{"compound": "PtS2Cl2", "space_group": "C2/m", "system": "+0.8% [010] uniaxial strain", "method": "HSE06+D3", "maximum distance from S to its first-shell neighbors [Å]": 2.063, "avg. transverse strain ε_T [%]": -0.214}
{"compound": "Ba2NiGe", "space_group": "R3m", "method": "r2SCAN+rVV10", "DOS near E_F (about ±0.2 eV) [states/eV per atom]": 0.782, "average Fermi velocity [10⁵ m/s]": 2.718}
{"compound": "CsLi2As", "space_group": "R-3m", "method": "PBEsol+D3(BJ)", "ΔE_f [eV atom⁻¹]": -0.69}
{"compound": "Rb2PdF5", "space_group": "P4/mmm", "system": "P = 5 GPa", "method": "HSE12s", "DOS near E_F (about ±0.2 eV) [states/eV per atom]": 0.052}
{"compound": "Sr2PtO4", "space_group": "Imma", "method": "r2SCAN meta-GGA", "hole effective mass (harmonic mean over directions) [mₑ]": 1.812}
{"compound": "AuPbAs", "space_group": "P3m1", "system": "constrained to the AuSnAs lattice", "method": "HSE06 hybrid DFT", "calculated E_gap [eV]": 0.00}
{"compound": "Ba2Ag5BiSe2S4", "space_group": "C2/m", "method": "DFT (PBEsol)", "bulk modulus B [GPa]": 58}
{"compound": "Ga6AlAs7", "space_group": "R3m", "method": "DFT (PBEsol)", "remark": "without LO-TO splitting", "maximum zone-center phonon frequency (no LO-TO splitting) [1/cm]": 370}
{"compound": "InGa4BP6", "space_group": "P3m1", "method": "PET-MAD-S 1.6+D3(BJ) (machine-learned potential)", "bulk modulus B [GPa]": 87}
{"compound": "BeCu2SnTe4", "space_group": "I-4", "system": "-2.4% uniaxial strain along [100]", "method": "SCAN+rVV10", "volume [Å³ per atom]": 26.3}
{"compound": "chalcopyrite CuBSe2", "space_group": "I-42d", "system": "(001) plane strained biaxially by +1.5%, remaining dimensions unchanged", "method": "DFT (PBEsol)", "total energy per atom referenced to zero strain [meV atom⁻¹]": 5.147, "average in-plane normal stress (+ tensile, − compressive) [GPa]": 3.207}
{"compound": "Ga4N3P", "space_group": "Cm", "method": "SCAN+rVV10", "volume [Å³ per atom]": 13.3}
{"compound": "Si4GeSn3", "space_group": "Pmm2", "system": "P = 0.5 GPa", "method": "HSE06 hybrid DFT", "calculated E_gap [eV]": 0.37}
{"compound": "BaIn2", "space_group": "P63/mmc", "method": "r2SCAN meta-GGA", "lattice parameter a [Å]": 5.213, "unit cell dimension c [Å]": 8.447, "density [g cm⁻³]": 6.129, "average nearest-neighbour interatomic distance [Å]": 3.227}
{"compound": "Ca2PbSnO6", "space_group": "P21/c", "method": "r2SCAN meta-GGA", "maximum zone-centre vibrational frequency of the computational cell [1/cm]": 663.6}
{"compound": "Ba2In2O5", "space_group": "P4/mmm", "method": "r2SCAN meta-GGA", "lowest zone-center optical phonon frequency (negative if imaginary) [1/cm]": 61.56}
{"compound": "Mg5ZnO6", "space_group": "P-6m2", "method": "DD-r2SCANH", "calculated smallest valence-to-conduction band gap at the same k-point [eV]": 6.207}
{"compound": "WMo3S6Te2", "space_group": "P3m1", "system": "ε_biax = -1.2% in the (0001) plane", "method": "PBEsol+DMFT", "max. long-lived d moment (PM state) [μ_B]": 0.016, "largest instantaneous d-shell magnetic moment [μ_B]": 1.751}
{"compound": "InAl3P3As", "space_group": "P3m1", "system": "constrained to the GaAl3P3As lattice", "method": "r2SCAN+D3(BJ)", "remark": "without LO-TO splitting", "maximum zone-center phonon frequency (no LO-TO splitting) [1/cm]": 496}
{"compound": "scheelite calcium tungsten oxide", "system": "shear strain of +1.12% between the [110] and [001] directions", "method": "DFT (PBEsol)", "total energy per atom referenced to zero strain [meV atom⁻¹]": 0.147, "shear stress σ_s [GPa]": 0.327}
{"compound": "germanium monoselenide (GeSe)", "space_group": "P-1", "method": "rVV10", "volume [Å³ per atom]": 28.5, "experimental value": "GeSe (Pnma): volume 22.57 Å³/atom (diffraction)"}
{"compound": "FrBe2BO3F2", "space_group": "R32", "system": "ε_biax = -2% in the (0001) plane", "method": "HSE06 hybrid DFT", "calculated E_gap [eV]": 7.15}
{"compound": "Hf2WPd", "space_group": "P4/mmm", "system": "+4.5% [110] uniaxial strain", "method": "r2SCAN meta-GGA", "avg. transverse strain ε_T [%]": -1.332}
{"compound": "Ag2TeI4", "space_group": "I4/m", "system": "ε_biax = -0.8% in the (100) plane", "method": "r2SCAN meta-GGA", "remark": "without LO-TO splitting", "maximum zone-center phonon frequency (no LO-TO splitting) [1/cm]": 135}